Calculated properties

Al2 Ir1 Mo3 Ta2 (#99) by r2SCAN meta-GGA → volume 16 Å³ per atom
As2 Cu1 O4 (#130) by r2SCAN meta-GGA (remark: not the ground state) → volume 13 Å³ per atom [observed: As2 Cu1 O4 (P42/mbc): volume 14.69 Å³/atom (diffraction)]
WFe4 (Fmmm) by r2SCAN meta-GGA → volume 12 Å³ per atom
Al3 N2 O6 Sc3 (#12) by r2SCAN+D3(BJ)-ATM → volume 11 Å³ per atom
Al1 Ca4 Ga2 (#166) by HSE06 hybrid DFT → volume 28 Å³ per atom
Ag1 Cu6 In1 (#187) by PET-OMAD-S (machine-learned potential) → volume 13 Å³ per atom
Bi1 Cu1 Sr1 (#194) by MACE-MPA-0+D3(BJ) (machine-learned potential) → volume 26 Å³ per atom
N6 Zn1 (#14), under biaxial strain of +1% in the (100) plane by r2SCAN+rVV10 → volume 14 Å³ per atom
Ca2 Sn1 Te3 (#71) by r2SCAN meta-GGA → volume 33 Å³ per atom
monoclinic arsenic tritelluride, under biaxial strain of +2% in the (001) plane by r2SCAN+D4+SOC → volume 30 Å³ per atom [observed: unstrained As2Te3 (C2/m): volume 28.35 Å³/atom (300 K, diffraction)]
ordered Mg<sub>0.5</sub>Cd<sub>0.5</sub>O (#160) by r2SCAN meta-GGA → volume 14 Å³ per atom
Al5 W1 (#182) by PET-MAD-S 1.6 (machine-learned potential) → volume 15 Å³ per atom
La1 Mg3 (#221) by HSEsol → volume 28 Å³ per atom [observed: La1 Mg3 (Fm-3m): volume 26.16 Å³/atom (diffraction)]
Co2 Ga2 Ge1 (#164) by DFT (PBEsol) → volume 13 Å³ per atom
Ge1 K1 Mg3 P4 Rb1 (#3) by PBEsol+D3(BJ) → volume 23 Å³ per atom
Sc2Pt3Al (R-3m) by HSE06 hybrid DFT → volume 17 Å³ per atom
Au1 Cl6 Zr1 (#2) by DFT-LDA → volume 23 Å³ per atom
Cu1 Hf2 Rh1 (#123) by PET-OMat-S (machine-learned potential) → volume 17 Å³ per atom
nickel disilicide (#140) by MS1 → volume 12 Å³ per atom [observed: NiSi2 (Fm-3m): volume 13.17 Å³/atom (diffraction)]
zinc gallium telluride (#111) by DFT-LDA → volume 29 Å³ per atom
Pb1 Se1 Sn4 Te4 (#107) by PET-OMat-S (machine-learned potential) → volume 33 Å³ per atom
scandium monoselenide (#187) by r2SCAN meta-GGA → volume 21 Å³ per atom [observed: ScSe (Fm-3m): volume 20.09 Å³/atom (diffraction)]
B3 beryllium selenide, under biaxial strain of +2.4% in the (111) plane by LAK → volume 18 Å³ per atom
Hf3ZrIn2C2 (P3m1) by MACE-MPA-0 (machine-learned potential) → volume 18 Å³ per atom
Al3 Ti4 (#191) by r2SCAN meta-GGA → volume 16 Å³ per atom
ordered PtSe<sub>1.5</sub>Te<sub>0.5</sub> (#156), external pressure of 1 GPa by rVV10 → volume 22 Å³ per atom
Mg1 Pd2 Pt1 (#123), under biaxial strain of +2% in the (001) plane by r2SCAN meta-GGA → volume 15 Å³ per atom
SrMgAg2 (R-3m) by HSE06 hybrid DFT → volume 27 Å³ per atom
CuHg2GaS4 (I-4) by HISS → volume 22 Å³ per atom
SrZrO3 (R-3c) by r2SCAN+D3(BJ) → volume 14 Å³ per atom [observed: SrZrO3 (Pnma): volume 13.79 Å³/atom (diffraction)]
Ba1 Sr1 Zn1 (#123) by PET-MAD-S 1.6 (machine-learned potential) → volume 40 Å³ per atom
silicon carbide (#65) by rev-vdW-DF2 → volume 15 Å³ per atom [observed: SiC (24-layer polytype, R3m): volume 10.37 Å³/atom (diffraction)]